Simulation summary

At the DFT-r2SCAN level, Sc3Ir3SiP2 (space group P-62m, No. 189) shows a cell volume per atom of 15.2 Å3/atom.
Experimentally, VF3 (R-3c) has a volume of 12.95 Å³/atom (diffraction). At the r2SCAN+U level, VF3 (space group R-3c, No. 167) shows a cell volume per atom of 12.6 Å3/atom.
According to r2SCAN+rVV10, SiSe (space group C2/m, No. 12) has a cell volume per atom of 26.2 Å3/atom.
At the r2SCAN+rVV10 level, Cr2SnTe5 (space group P3, No. 143) shows a cell volume per atom of 28.4 Å3/atom.
At the r2SCAN+rVV10 level, Sc2Se3 (space group P-31m, No. 162) shows a cell volume per atom of 24.0 Å3/atom.
At the r2SCAN+D4 level, Ti2V (space group P-3m1, No. 164) shows a cell volume per atom of 16.5 Å3/atom.
According to DFT-r2SCAN, GdY3COCl4 (space group P3m1) has a cell volume per atom of 23.2 Å3/atom.
According to DFT-r2SCAN, Be2CON2 (space group Pmc21, No. 26) has a cell volume per atom of 7.2 Å3/atom.
At the r2SCAN+U level, MgFe3O4 (space group Pmn21, No. 31) shows a cell volume per atom of 11.7 Å3/atom.
According to DFT-r2SCAN, CoInSn2 (space group Cm, No. 8) has a cell volume per atom of 21.4 Å3/atom.
According to DFT-r2SCAN, PbOs2O6 (space group P-31m, No. 162) has a cell volume per atom of 14.0 Å3/atom.
At the r2SCAN+rVV10 level, ordered Ta0.5Nb0.5Sb (space group P21/m, No. 11) shows a cell volume per atom of 21.1 Å3/atom.
At the DFT-r2SCAN level, Heusler Pd2TiSn (space group Fm-3m) shows a cell volume per atom of 16.5 Å3/atom.
According to DFT-r2SCAN, Al3NbO6 (space group R-3m, No. 166) has a cell volume per atom of 9.6 Å3/atom.
According to DFT-r2SCAN, MgHfAl (space group C2/m) (no spin) has a cell volume per atom of 19.9 Å3/atom.
At the r2SCAN+U level, NiMo2O6 (space group Pbcn, No. 60) shows a cell volume per atom of 10.9 Å3/atom.